Calculations on rhombohedral BiI3 (R-3) with vdW-DF3-opt2 yield a unit cell dimension a of 7.530 Å and a unit-cell parameter c of 20.615 Å. Measurements on BiI3 (R-3) find a = 7.516 Å (BiI3 type).
Calculations on magnetite (Fe3O4) with DFT-LDA (remark: without LO-TO splitting) yield an ω_max(Γ) of 641 cm^-1. As measured, it has a highest zone-centre phonon of 664.9 cm⁻¹ (magnetite, A1g Raman mode, Lorentzian fit, Raman spectroscopy).
Calculations on chalcopyrite LiGaTe2 (I-42d) (on the r2SCAN+rVV10 structure) with G₀W₀@HSE06 yield a theoretical E_g (direct) of 3.18 eV. Measurements on it find a band gap of 2.41 eV.
With G₀W₀@r2SCAN, we obtain for CsDyZnTe3 (Cmcm) (on the r2SCAN+rVV10 structure) (remark: 4f levels left out) a theoretical E_g (direct) of 2.71 eV. As measured, CsDyZnTe3 (Cmcm) has a band gap of 2.12 eV (orthorhombic, approximate).